Simulation summary

Calculations on hexagonal Hf₃Zr₃VBi₂ (P-62m) with SOGGA yield a cell volume per atom of 22 A^3/atom.
Calculations on orthorhombic Hf₂FeCoNi₂GaAl (Pmm2) with r²SCAN yield a cell volume per atom of 14 A^3/atom.
Calculations on naphthalene (C₁₀H₈) with rVV10 yield a cell volume per atom of 9 A^3/atom. As measured, C10H8 (P21/c) has a volume of 9.51 Å³/atom (293 K, diffraction).
Calculations on tetragonal Ag₅Al₂ (I4/mmm) (external pressure of 2.5 GPa) with PET-OMat-S (machine-learned potential) yield a cell volume per atom of 17 A^3/atom.
With HSE06, we obtain for monoclinic ZnN₆ (C2) (ε_biax = +2.4% in the (010) plane) a cell volume per atom of 15 A^3/atom.
With r²SCAN, we obtain for tetragonal Y₂CuZn₄Ga₃ (P-4m2) (ε_biax = +2% in the (100) plane) a cell volume per atom of 18 A^3/atom.
Calculations on tetragonal Sc₄Pt₃Zn (P4/mmm) (ε_biax = +1.6% in the (001) plane) with PET-OMat-S (machine-learned potential) yield a cell volume per atom of 18 A^3/atom.
With r²SCAN, we obtain for orthorhombic InAsO₄ (C222₁) (remark: doubtful: two programs disagree under PBEsol) a cell volume per atom of 15 A^3/atom.